Calculated properties

formula  space group  system  theory  remark  calculated energy band gap [eV]  observed
Ta₂Be  I4/mcm  -  revTPSS  -  0.00  -
InAl3P4  R3m  -0.75% biaxial strain in the (10-10) plane  GGA-PBE  -  1.16  -
Si₅C₃  P-43m  (001) plane strained biaxially by -1.5%  r²SCAN  -  0.00  -
SrCa₃F₈  Pm-3m  uniaxially strained by +1% along [111]  HSE06@PBE  -  9.30  -
cubic perovskite BaGeO₃  -  8 GPa  HSE  -  0.91  -
Ba₂TiPbO₆  P4/mmm  10 GPa  GGA-PBEsol  -  0.52  -
Ge₅Si₃  Cm  uniaxially strained by -2% along [010]  GFN1-xTB (tight binding)  -  0.00  -
MnFeNi₂  P4/mmm  (001) plane strained biaxially by -3%  RPBE  -  0.00  -
Sn₂Ge₂SSe₃  Pm  4.5 GPa  B3LYP  -  1.17  -
TaTiRu₂  P4/mmm  shear strain of +1.5% between the [110] and [001] directions  GGA-PBE  -  0.00  -
Au₂Pb  Fd-3m  ε_biax = +3.6% in the (110) plane, all other strains zero  LDA  -  0.00  unstrained Au2Pb (Fd-3m): band gap = 0 eV (a metal, no gap)
Mg₂GeSiO₆  Cc  shear strain of +3% between the [100] and [010] directions  HSEsol  -  5.37  -
ZrTiO₄  P-4m2  5 GPa  GW (G0W0 from PBE)  -  3.86  ZrTiO4 (alloy, Pbcn) at ambient pressure: band gap = 3.65 eV (diffuse reflectance at room temperature)
MnF₂  -  isolated sheet  r²SCAN  -  3.08  -
LiCaAlF₆ (LiCAF)  -  -  WC  -  7.81  band gap = 12.65 eV (single crystal, synchrotron VUV reflection and luminescence excitation spectra)
CuSb₄AlTe₈  C2/m  uniaxially strained by +1% along [010]  PBE0  -  0.19  -
YInAl2N4  C2/m  -  GW (G0W0 from PBEsol)  -  2.93  -
GeSi₂  P3m1  -  HSE06@PBE  -  1.09  -
RhPd  P4/mmm  -  AM05  -  0.00  -
MoVS₄  P-6m2  +2% [1-100] uniaxial strain, lateral dimensions fixed  rev-vdW-DF2  -  0.00  -
SnCdSeTe  -  isolated sheet, at the lattice parameters of SnGeSeTe  rev-vdW-DF2  -  0.00  -
InGaAsSb  Pmm2  (001) plane strained biaxially by +3%  WC  -  0.00  -
InGa₃P₄  P-4m2  -  PBEsol0  -  2.83  -
rock-salt PbSe  Fm-3m  -  GW (G0W0 from PBE)  -  0.50  band gap = 0.27 eV (approximate)
ScInN₂  P4/mmm  1.5 GPa  HSEsol  -  1.41  -
Ta₂W₃CN₄  P-6m2  (11-20) plane strained biaxially by +2%  TPSS  -  0.00  -
PbZnSiSe4  I-4  -  HSE06@PBE  -  1.60  -
TiSn₂Si₃O₁₂  P2  (100) plane strained biaxially by +2%  PBE0+D3(BJ)  -  6.00  -
Ge₅Si  Imm2  uniaxially strained by -1% along [100]  r²SCAN  -  0.54  -
marcasite-type FeSe2  Pnnm  +1.5% uniaxial strain along [001]  GW (G0W0 from PBE)  doubtful  0.54  unstrained FeSe2 (Pnnm): band gap = 0.9 eV
epsilon-InSe  -  -  LDA  doubtful: the gap is so narrow that the bands may be crossed or inverted  0.11  band gap = 1.31 eV (4 K, near-band-edge photoluminescence peak)
WMoS3Te  P3m1  -1.5% biaxial strain in the (0001) plane  HSE06@PBE  -  1.02  -